First-principles data

| formula | space group | case | theory | hole mobility at 300 K (mean over directions) [cm²/(V s)] | hole mobility at 300 K (in the basal plane) [cm²/(V s)] | hole mobility at 300 K (along c) [cm²/(V s)] | measured |
|---|---|---|---|---|---|---|---|
| 2H-WSe<sub>2</sub> | No. 194 | P = 3 GPa | PBEsol on HSE06 bands with spin–orbit coupling | 630.6 | 759.4 | 373.0 | WSe2 (P63/mmc): hole mobility = 178 cm²/(V s) (4.3e+16 carriers per cm³, in the basal plane, 295 K, Hall mobility, van der Pauw Hall effect); WSe2 (P63/mmc) at ambient pressure: hole mobility = 80 cm²/(V s) |